formula & space group & system & method & remark & result & observed \\
\hline
orthorhombic In$_{2}$VPO$_{8}$ & Amm2 & +3.6% biaxial strain parallel to (001) & HSEsol & - & computed bandgap 4.27 eV & - \\
YAgSe2 & P212121 & - & r2SCAN & - & formation energy per atom -1.44 eV/atom & - \\
monoclinic Li$_{2}$V$_{3}$InO$_{8}$ & C2/m & - & PBE+U & - & total magnetic moment per atom 0.29 Bohr magnetons per atom & - \\
cubic niobium nitride & Fm$\bar{3}$m & - & PET-OMat-S (machine-learned potential) & - & isotropic shear modulus μ (Hill approximation) 69.32 GPa; isotropic Young's modulus in the Voigt–Reuss–Hill (VRH) scheme 191.5 GPa; ΔE relative to the WC-type structure 244.8 meV atom⁻¹; Poisson's ratio (Voigt–Reuss–Hill average) 0.381; longitudinal wave velocity of the polycrystalline aggregate 6.708 km s⁻¹; shear sound speed (polycrystalline) 2.938 km s⁻¹ & shear modulus 165 GPa (Voigt average of elastic constants measured by neutron scattering), Young's modulus 400 GPa (sound velocity), Poisson's ratio 0.26 (sound velocity); NbN (hexagonal epsilon-NbN, P63/mmc): longitudinal speed of sound 8.77 km/s (ceramic, 300 K, ultrasonic interferometry), transverse speed of sound 4.91 km/s (ceramic, 300 K, ultrasonic interferometry) \\
rhombohedral Pb$_{7}$S$_{4}$Se$_{3}$ & R3m & - & HSE06 & - & computed bandgap 0.71 eV & - \\
Al2NP & R3m & -1% uniaxial strain along [1-100] & PBE+D3 & - & average volume per atom 15.1 Å³ per atom & - \\
monoclinic AlInCu$_{2}$ & P2/m & - & SevenNet-l3i5 (machine-learned potential) & doubtful: it relaxed to a cell whose proportions differ from the given one's by over 8% & lowest optical-branch frequency at the BZ center (negative for an imaginary mode) -58.34 1/cm & - \\
tetragonal Ba$_{2}$LaCu$_{3}$O$_{6}$ & P4/mmm & - & MACE-MPA-0 (machine-learned potential) & - & formation energy per atom -2.01 eV/atom & - \\
trigonal Zn$_{2}$SSe & P3m1 & under uniaxial strain of +1.5% in the [11$\bar{2}$0] direction & rSCAN & - & average volume per atom 21.1 Å³ per atom & - \\
tetragonal Mg$_{2}$SnSiN$_{4}$ & I$\bar{4}$ & - & PET-OMat-S+D3(BJ) (machine-learned potential) & - & average volume per atom 12.2 Å³ per atom & - \\
hexagonal CaPt$_{5}$ & P6/mmm & - & PBE & - & average volume per atom 18.5 Å³ per atom & - \\
gamma-gallium selenide & - & +1% biaxial strain parallel to (0001) & HSEsol & doubtful: the step to a band edge, which was taken from another method's bands, may not hold here & computed bandgap 1.16 eV & unstrained GaSe (R3m): band gap 2.0 eV \\
orthorhombic tantalum pentoxide & Pmm2 & under +0.75% shear between [001] and [100] & r2SCAN & - & orientationally averaged effective hole mass (harmonic average) 1.812 m_0; strain energy E$_{s}$ 0.169 meV atom⁻¹; τ 0.573 GPa & - \\
cubic SrPbCrNbO$_{6}$ & F$\bar{4}$3m & - & PBEsol & - & total magnetic moment per atom 0.30 Bohr magnetons per atom & - \\
tetragonal lithium hydroxide & P4/nmm & +2% biaxial strain parallel to (001) & LDA & - & computed bandgap 4.14 eV & - \\
P2Te3 & Pnma & -1% biaxial strain in the (100) plane & PBE+D3(BJ) & - & lattice parameter along the a axis 10.36 Å; lattice parameter b 3.800 Å; cell parameter along the c axis 12.80 Å; density 5.862 g/cm3; mean distance to the closest neighbouring atom 2.561 Å; smallest first-neighbour distance of tellurium 2.540 Å & - \\
cubic SrHfO3 & Pm-3m & - & TPSS & - & formation energy per atom -3.43 eV/atom & SrHfO3 (monoclinic): formation enthalpy -1783.6 kJ/mol (298 K) \\
hexagonal YSeH & P$\bar{6}$m2 & +1.5% biaxial strain parallel to (0001) & PBE0@PBE & - & computed bandgap 2.75 eV & - \\
Os2P2NCl & Pc & -1.5% uniaxial strain along [010] & LDA & - & average volume per atom 13.5 Å³ per atom & - \\
monoclinic Sr$_{5}$Co$_{2}$CrO$_{10}$ & Cm & - & PBE+U & - & total magnetic moment per atom 0.22 Bohr magnetons per atom & - \\
Al2GaP3 & Imm2 & - & HSE06 & - & computed bandgap 2.30 eV & - \\
CuSnAl & Fmmm & - & LDA & - & lowest optical-branch frequency at the BZ center (negative for an imaginary mode) 81.63 1/cm & - \\
orthorhombic Zr$_{4}$O$_{7}$Te & Pmm2 & - & PBEsol & - & density 5.949 g/cm3; mean distance to the closest neighbouring atom 2.106 Å; lattice parameter along the a axis 3.494 Å; lattice parameter b 3.769 Å; cell parameter along the c axis 12.81 Å; average distance from the Te site to its 2 nearest neighbors 2.771 Å & - \\
TiPdNi2Si4 & Pm & - & PBEsol & - & average volume per atom 13.4 Å³ per atom & - \\